First-principles data

PdNiAuIn (space group Pmmm), under biaxial strain of -1% in the (001) plane
functional: OFR2
volume: 15.2 Å³/atom

YAgSSe (space group Cmm2)
functional: rMS-RPBEl
volume: 23.6 Å³/atom

CaPdBr₅ (space group C2/c)
functional: r2SCAN+SOC
volume: 30.5 Å³/atom

YCoAl₂ (space group Cmcm)
functional: DFT-PBEsol
volume: 17.2 Å³/atom

Al3NPAs (space group P3m1), +1% uniaxial strain along [1-100]
functional: r2SCAN+D4
volume: 17.5 Å³/atom

Ag₄Zn₂InGa (space group Cmmm)
functional: PET-OMat-S (machine-learned potential)
volume: 17.7 Å³/atom

GeSi₅C₅Sn (space group P3m1), under an applied pressure of 10 GPa
functional: DFT-r2SCAN
volume: 12.0 Å³/atom

HfRuNiAl (space group F4̄3m)
functional: vdW-DF3-opt2
volume: 14.5 Å³/atom

ZrSi₄C₅ (space group I4̄)
functional: DFT-r2SCAN
volume: 11.4 Å³/atom

InGaAl2Sb4 (space group Amm2)
functional: DFT-r2SCAN
volume: 30.7 Å³/atom

Na₄BaAs₂ (space group R3̄m)
functional: DFT-r2SCAN
volume: 26.9 Å³/atom

Ga₃AlPAs₃ (space group Amm2)
functional: PET-OMat-S (machine-learned potential)
volume: 23.0 Å³/atom

SrMg₂As₂ (space group I4/mmm)
functional: SCAN
volume: 24.2 Å³/atom

SiC (space group I2₁2₁2₁), under biaxial strain of +0.5% in the (001) plane
functional: vdW-DF3-opt2
volume: 11.1 Å³/atom
measured: unstrained SiC (24-layer polytype, R3m): volume = 10.37 Å³/atom (diffraction)

Ca₂Au₂AsP (space group Cm)
functional: AM05
volume: 21.4 Å³/atom

SrPtPb₃ (space group I4mm), under an applied pressure of 5 GPa
functional: BEEF-vdW
volume: 28.5 Å³/atom